Q: What does PET-OMat-S (machine-learned potential) give for full-Heusler FeCo2Ga (+2.4% (001) biaxial strain)?
A: The volume per atom is 11.9 Å³ per atom.
In experiments on unstrained FeCo2Ga (Fm-3m), the volume is 11.80 Å³/atom (diffraction).

Q: What does PBEsol give for VNb3 [Fm-3m] (remark: without LO-TO splitting)?
A: The highest phonon wavenumber at q = 0 (without LO–TO splitting) is 233 cm⁻¹.

Q: What does r²SCAN give for hexagonal FeTe [P63/mmc]?
A: The magnetic moment per atom is 1.39 μ_B/atom.

Task: estimate the r²SCAN result for SrCaGa [P4/nmm].
Answer: density 3.233 g cm⁻³, average nearest-neighbor distance ⟨dNN⟩ 3.212 angstrom, a 4.919 angstrom, lattice parameter c 8.382 angstrom and mean distance d_avg of the 9 nearest atoms from the Ga site 3.394 angstrom

Q: What does HSE06 give for KBeP [P-6m2]?
A: The conduction-band effective mass is 0.49 m0.

Q: What does PBEsol give for Lu2C3N6 [R-3c] (+1.6% uniaxial strain along [1-100], other dimensions held)?
A: The static dielectric constant is 8.9.

Q: What does MACE-MPA-0 (machine-learned potential) give for Rh5Pb [R32] (remark: without LO-TO splitting)?
A: The highest phonon wavenumber at q = 0 (without LO–TO splitting) is 172 cm⁻¹.

Task: estimate the r²SCAN result for NbNi5 [F-43m] (at 4 GPa).
Answer: electronic density of states near the Fermi level (within about 0.2 eV) 0.698 states/eV per atom

Q: What does r2SCANh give for GaAl2NP2 [P3m1] (-0.5% biaxial strain in the (0001) plane)?
A: The calculated minimum direct band gap is 0.981 eV.

Task: estimate the OFR2 result for W7Ge [Pm-3].
Answer: ΔHf 0.17 eV atom⁻¹

Task: estimate the HSE06+D3(BJ) result for Bi2Se3 [C2/m].
Answer: calculated energy gap 0.84 eV
In experiments on Bi2Se3 (phase not stated), the band gap is 0.3 eV (approximate value).

Task: estimate the LDA result for PdNi2Al [P4/mmm] (-1% uniaxial strain parallel to [001]).
Answer: calculated energy gap 0.00 eV

Q: What does LDA (VWN) give for ZrVB4 [P6/mmm] (superlattice with 1/1 periodicity)?
A: The electronic density of states near the Fermi level (within about 0.4 eV) is 0.333 states/eV per atom.

Task: estimate the PET-MAD-S 1.6 (machine-learned potential) result for MgCdZn3S5 [R3m].
Answer: ΔHf -1.09 eV atom⁻¹

Q: What does rSCAN give for ZnPtH6 [R-3]?
A: The calculated minimum direct band gap is 2.567 eV.

Q: What does r2SCAN+D4 give for anti-ThCr2Si2-type La2BiO2 ([001], [100] shear strain component = +2.25%)?
A: The electronic density of states near the Fermi level (within about 0.2 eV) is 0.153 states/eV per atom.

Q: What does r2SCAN+SOC give for HfTi2IrAu2Al3 [Amm2]?
A: The electronic density of states near the Fermi level (within about 0.2 eV) is 0.554 states/eV per atom.

Task: estimate the LDA result for Y4ScAlN6 [C2/m] (remark: doubtful: the gap is so narrow that the bands may be inverted).
Answer: hole effective mass (harmonic mean over directions) 0.407 m0

Q: What does r2SCAN+D3(BJ) give for WPd2 [Immm] (+3% biaxial strain in the (001) plane, other dimensions held)?
A: The electronic density of states near the Fermi level (within about 0.2 eV) is 0.562 states/eV per atom, the average vF is 5.224 10⁵ m/s, the E_strain is 48.29 meV per atom and the mean in-plane stress σ∥ (positive = tensile) is 16.29 GPa.

Task: estimate the optB88-vdW result for HfPtSSe3 [Pm].
Answer: incompressibility 38 GPa

Task: estimate the SevenNet-l3i5 (machine-learned potential) result for Ba2HgO2Cl2 [C2/m].
Answer: volume per atom 26.1 Å³ per atom

Task: estimate the MACE-MPA-0 (machine-learned potential) result for YGaN2 [I-42d] (remark: doubtful: the cell is unstable against strain in DFT).
Answer: single-crystal elastic constant C11 288.3 GPa, single-crystal elastic constant C12 103.0 GPa, single-crystal elastic constant C13 103.4 GPa, single-crystal elastic constant C33 88.82 GPa and single-crystal elastic constant C44 65.34 GPa

Q: What does r²SCAN give for Mn3SnAs [P-4m2] (remark: doubtful: the cell is unstable against strain in DFT)?
A: The single-crystal elastic constant C44 is 1.23 GPa and the Poisson's ratio νH in the Hill approximation is 0.445.

Task: estimate the HSE06 result for AgRbK2OI2 [I4mm].
Answer: ΔHf -1.15 eV atom⁻¹